First-principles data

With HSEsol, we obtain for LiSr2TaO5 (space group Imma) a volume of 13 Å³ per atom. Calculations on Nd₂Cu(SO₄)₂(TeO₃)₂ (space group P1̄, No. 2) with r²SCAN+U yield a volume of 14 Å³ per atom. When it is measured, the volume is 14.09 Å³/atom (298 K, diffraction). With r2SCAN, we obtain for LiC₆ (lithium carbide) (space group P6/mmm, No. 191) a volume of 8 Å³ per atom. With r2SCAN, we obtain for Pb₂ScZr₄N₄ (lead scandium zirconium nitride) (space group P3̄m1, No. 164) (spin polarization neglected) a volume of 16 Å³ per atom. Calculations on MnAlB (manganese aluminum boride) (space group Cmcm, No. 63) with r2SCAN yield a volume of 10 Å³ per atom. With r2SCAN, we obtain for Li₂BeNb₂O₅ (lithium beryllium niobium oxide) (space group R3m, No. 160) a volume of 9 Å³ per atom. With r2SCAN, we obtain for KHf₂TaN₄ (potassium hafnium tantalum nitride) (space group P6₃mc, No. 186) a volume of 13 Å³ per atom. With HSEsol, we obtain for Ba24In15BiP32 (space group P1) a volume of 29 Å³ per atom. With r2SCAN, we obtain for Ba₂Sr₃O(O₂)₄ (space group C2/m, No. 12) a volume of 16 Å³ per atom. Calculations on NaLiSc₂Hf₄S₁₂ (space group Cm, No. 8) with r2SCAN yield a volume of 24 Å³ per atom. Calculations on Ag5CuV2O8 (space group P1) with r2SCAN yield a volume of 14 Å³ per atom. Calculations on gadolinium orthoferrite perovskite with r2SCAN yield a volume of 11 Å³ per atom. In experiments on it, the volume is 11.50 Å³/atom (diffraction). Calculations on Ba₃IrO₆ (barium iridium oxide) (space group C2/m, No. 12) with r2SCAN yield a volume of 17 Å³ per atom. With HSE06, we obtain for BaAg₂GeS₄ (space group I4̄2m, No. 121) a volume of 24 Å³ per atom. Experimentally, it has a volume of 23.36 Å³/atom (diffraction). With r2SCAN, we obtain for HoPt₈ intermetallic (space group I4/mmm, No. 139) a volume of 16 Å³ per atom. With r²SCAN+rVV10, we obtain for MgIn₄ intermetallic (space group I4/mmm, No. 139) a volume of 24 Å³ per atom.